Calculated properties

Compound & Space group & Case & Theory & Remark & Result & experiment \\
\hline
GaInO$_3$ & C2/m & - & GGA-PBE & - & volume 12.2 Å³ per atom & GaInO3 (P63/mmc): volume = 11.42 Å³/atom (diffraction) \\
AsS & C2/c & - & LDA & doubtful: it includes the strain energy of another functional's geometry & energy relative to the P21/c structure 8.06 meV/atom & - \\
ScInGa2O6 & R3 & -1.5% biaxial strain in the (0001) plane & LDA & doubtful & hole mass (harmonic mean over directions) 1.788 m_e & - \\
zincblende indium monoarsenide & F$\bar{4}$3m & -1% uniaxial strain along [111] & GGA-PBE & - & lowest optical phonon at the zone centre (negative if imaginary) 202.3 cm⁻¹ & - \\
Rh$_2$As & Fm$\bar{3}$m & - & optB86b-vdW & - & volume 15.5 Å³ per atom & - \\
Ba$_3$V$_2$O$_7$ & I4/mmm & - & GGA-PBE & - & magnetic moment 0.16 μB per atom & - \\
Ba$_2$CuMoSe$_6$ & I4/m & - & GGA-PBEsol & doubtful: the average over energy may be far from the value at the Fermi level itself, and can even change the other way & density of states within about 0.2 eV of the Fermi level 0.467 states/eV per atom & - \\
GeSnO$_2$ & Cmc2$_1$ & - & rVV10 & - & density 5.429 g/cm³; mean distance to the nearest neighbour 1.998 Å; lattice constant a 4.790 Å; lattice constant b 4.989 Å; lattice constant c 11.44 Å; mean distance from the Ge site to its 4 nearest neighbours 2.232 Å & - \\
trisodium trithioarsenite & R3c & - & HSE06@PBE & - & calculated band gap 3.02 eV & - \\
SrZnSn$_2$O$_6$ & P4/mmm & - & r²SCAN & without LO-TO splitting & highest zone-center phonon 863 cm⁻¹ & - \\
HfTaCN & P3m1 & on the lattice of HfWCN & GGA-PBE & - & density of states within about 0.2 eV of the Fermi level 0.658 states/eV per atom; mean Fermi velocity 3.250 10⁵ m/s & - \\
lanthanum copper oxyselenide & P4/nmm & -2% biaxial strain in the (110) plane & GGA-PBE & - & energy relative to the unstrained cell 6.378 meV/atom & - \\